Simulation summary

PBEsol gives Cd2SnO4 in Pbam a lattice constant a of 5.571 Å, a lattice constant b of 9.929 Å, a lattice constant c of 3.199 Å, a density of 7.648 g/cm³, a mean distance to the nearest neighbour of 2.132 Å and a mean distance from Cd to its 6 nearest neighbours of 2.335 Å. As measured, it has a = 5.546, b = 9.888, c = 3.193 Å (diffraction, on the paper's own axes).

PBEsol predicts that AlGaIn₂P₄ in Cm (with -2% equibiaxial strain parallel to (001) in the ordered crystal's frame) has a lattice constant a of 13.00 Å, a lattice constant b of 3.918 Å and a lattice constant c of 7.045 Å.

PBEsol predicts that L12 Co₃Ti has a lattice constant a of 3.543 Å, a density of 8.392 g/cm³, a mean distance to the nearest neighbour of 2.505 Å and a shortest distance between two atoms of 2.505 Å. Measurements on it find a = 3.612 Å (295 K).

PBE gives ordered Ba₁.₅Sr₀.₅Bi in Immm a lattice constant a of 5.303 Å, a lattice constant b of 5.342 Å, a lattice constant c of 18.96 Å, a density of 5.673 g/cm³, a mean distance to the nearest neighbour of 3.614 Å and a shortest distance between two atoms of 3.589 Å.

PBEsol gives Mo a lattice constant a of 3.129 Å, a density of 10.40 g/cm³, a mean distance to the nearest neighbour of 2.710 Å and a shortest distance between two atoms of 2.710 Å. Measurements on Mo (Im-3m) find a = 3.14 Å (bcc, 298 K) and a density of 10.2 g/cm³ (bcc, 298 K).

PBEsol predicts that Cl replacing F in rocksalt RbF in Fm3̄m (1 out of 16) has a lattice constant a of 5.682 Å, a mean distance from the doped site to its 6 nearest neighbours of 3.030 Å and a change in volume per atom of 3.926 %.

PBEsol gives Ge replacing Si in B20 RuSi (1 out of 16) a lattice constant a of 4.698 Å, a mean distance from the doped site to its 13 nearest neighbours of 2.726 Å and a change in volume per atom of 0.634 %.

PBEsol predicts that GaLaSrO₄ in I4mm has a lattice constant a of 3.841 Å, a lattice constant c of 12.49 Å, a density of 6.493 g/cm³, a mean distance to the nearest neighbour of 2.104 Å and a shortest distance between two atoms of 1.926 Å. As measured, GaLaSrO4 (K2NiF4 type, I4/mmm) has a density of 6.388 g/cm³.